We ran PBEsol+D3(BJ)-ATM on YAlO3 (yttrium monoaluminate) (I4/mcm, tetragonal) and found that its theoretical direct gap Eg,dir is 3.627 eV.
We ran PBEsol on PbS2O5 (P21/c) and found that its mh* (harmonic average over directions) is 1.535 m₀.
When K2Ta4Cr2O13 (C2/m, monoclinic) is calculated with PBE+U, the magnetic moment per atom is 0.4 μ_B/atom.
We ran PET-OMat-S (machine-learned potential) on Sr2ZnWO6 (strontium zinc tungstate) (Fm-3m, cubic) (at 4 gigapascals) and found that its volume is 13 Å³ per atom. Measurements on Sr2ZnWO6 (Fm-3m) at ambient pressure find a volume of 12.59 Å³/atom (diffraction).
When IrFe3 (Cmmm) (at 4 GPa) is calculated with LDA (VWN), the density of electronic states g(E) within roughly 0.2 eV on either side of the Fermi level is 1.105 states/eV per atom, the average electron speed at the Fermi level is 2.961 10⁵ m/s, the spin polarization near EF is -8.67 % and the maximum spin magnetic moment on a single atom is 2.592 Bohr magnetons.
When InGaScAlO6 (Cm) (+2.4% biaxial strain in the (001) plane) is calculated with PBEsol, the energy difference ΔE with respect to the unstrained lattice is 11.88 meV per atom and the mean in-plane normal stress in the tension-positive convention is 6.831 GPa.
We ran PBE on a sheet of NbSe2 (+2% biaxial strain in its plane) and found that its density of electronic states g(E) within roughly 0.2 eV on either side of the Fermi level is 0.957 states/eV per atom, its energy difference ΔE with respect to the unstrained lattice is 9.965 meV per atom and its mean in-plane 2D stress (positive = tensile) is 2.213 N/m.
When Ba3NiRhO6 (R-3c, rhombohedral) is calculated with r2SCAN, the magnetic moment per atom is 0.1 μ_B/atom.
We ran PBE on fcc cobalt metal and found that its density of electronic states g(E) within roughly 0.2 eV on either side of the Fermi level is 1.191 states/eV per atom, its average electron speed at the Fermi level is 3.683 10⁵ m/s, its spin polarization near EF is -74.41 %, its Hill shear modulus is 98.90 GPa, its VRH Young's modulus is 255.3 GPa and its elastic constant C11 is 282.9 GPa. When it is measured, the Young's modulus is 199.7 GPa (β (fcc), 298 K) and the C11 is 225 GPa (298 K). When Co (P63/mmc) is measured, the shear modulus is 76.8 GPa (single crystal, Voigt-Reuss average of measured single-crystal constants).
When In6AlGaS8 (Amm2) (+1.2% biaxial strain in the (010) plane) is calculated with HSE06@PBE, the theoretical energy gap is 1.3 eV.
We ran SCAN on CuZn (P4/mmm, tetragonal) (remark: doubtful: it includes the strain energy of another functional's geometry) and found that its heat of formation is -0.1 eV per atom. In experiments on CuZn (β′, Pm-3m), the formation enthalpy is -23.45 kJ/mol (298 K).
When Ti2TaMoSi4 (Pmm2) is calculated with r2SCAN+rVV10, the density of electronic states g(E) within roughly 0.2 eV on either side of the Fermi level is 0.386 states/eV per atom.